Calculated properties

xenon dibromide (space group I4/mmm, No. 139) / HSE06+D3 / lowest zone-center optical phonon frequency (negative if imaginary): 36.16 cm⁻¹
PdNiGaAl (space group P4mm) / SevenNet-l3i5 (machine-learned potential) (remark: doubtful: it relaxed to a cell whose proportions differ from the given one's by over 8%) / ΔEf: -0.62 eV per atom
BaCuIn5 (space group P4/mmm, No. 123) / AM05 / density of states N(E) averaged over approximately EF ± 0.2 eV: 0.495 states/eV per atom
BaErB2O6 (space group R-3, No. 148) / r²SCAN (remark: doubtful: the gap is so narrow that the bands may be inverted) / CBM effective mass: 2.96 m0
AuGeAs (space group P3m1, No. 156) / WC / density of states N(E) averaged over approximately EF ± 0.2 eV: 0.420 states/eV per atom / avg. Fermi velocity vF: 10.08 10⁵ m/s
GaAl5P5As (space group Cm, No. 8), biaxially strained by -1% in the (001) plane / PET-OMAD-S (machine-learned potential) / average volume per atom: 20.5 Å³ per atom
FeBi2 (space group I4/mcm) / HSE06 (remark: doubtful; without LO-TO splitting) / maximum zone-center phonon frequency (no LO-TO splitting): 130 cm⁻¹
Sc4TiVNi6 (space group C2/m, No. 12), pressurized to 15 GPa / HISS / computed energy band gap: 0.00 eV
In2AlBAs4 (space group Amm2, No. 38) / N12 (remark: without LO-TO splitting) / maximum zone-center phonon frequency (no LO-TO splitting): 527 cm⁻¹
PdSe6Br2 (space group P-1) / HSE06 / computed direct gap Eg,dir: 1.619 eV
Heusler YAu2In / PET-OMat-S (machine-learned potential) (remark: without LO-TO splitting) / maximum zone-center phonon frequency (no LO-TO splitting): 136 cm⁻¹
Mo3N (space group P6322, No. 182) / HSE06 / average volume per atom: 12.9 Å³ per atom
TiSi3C4 (space group P-4m2, No. 115), pressurized to 4 GPa / HSE06 / computed energy band gap: 1.89 eV
Ca2MgSbAs (space group Cmc21, No. 36) / PET-OMAD-S (machine-learned potential) / ΔEf: -0.98 eV per atom
Hf2SnS6 (space group P-3m1, No. 164) / HSE06+D3 / computed direct gap Eg,dir: 2.624 eV
Mg2Zn3Se5 (space group R3m) / TM / CBM effective mass: 0.15 m0
SrPdSb (space group P-6m2, No. 187) / MACE-MPA-0 (machine-learned potential) (remark: without LO-TO splitting) / maximum zone-center phonon frequency (no LO-TO splitting): 162 cm⁻¹
SnBr2 (space group C2/m), -1.5% uniaxial strain along [100] / LDA (remark: without LO-TO splitting) / maximum zone-center phonon frequency (no LO-TO splitting): 161 cm⁻¹
Pt6InSi (space group P4/mmm, No. 123) / HISS+SOC / density of states N(E) averaged over approximately EF ± 0.2 eV: 0.321 states/eV per atom
Ni2GaGe (space group P63/mmc, No. 194) / MACE-MPA-0 (machine-learned potential) / average volume per atom: 13.4 Å³ per atom
B4 zinc oxide / PBEsol / average volume per atom: 11.8 Å³ per atom [experiment: volume 11.90 Å³/atom (293 K, diffraction)]
CaTi2Ir2 (space group I4/mmm, No. 139), pressurized to 5 GPa / r²SCAN (remark: without LO-TO splitting) / maximum zone-center phonon frequency (no LO-TO splitting): 316 cm⁻¹
CuAuSb4 (space group Fdd2, No. 43) / r²SCAN / density ρ: 8.355 g cm⁻³ / mean nearest-neighbour distance: 2.682 Å / a-axis lattice constant: 10.76 Å / b: 13.23 Å / lattice parameter c: 8.349 Å / Cu–neighbour distance averaged over the 6 closest atoms: 2.669 Å
LiBaTlSb2 (space group I-4m2, No. 119) / r²SCAN / density ρ: 6.317 g cm⁻³ / mean nearest-neighbour distance: 3.152 Å / a-axis lattice constant: 4.696 Å / average distance from the Tl site to its 8 nearest neighbors: 3.167 Å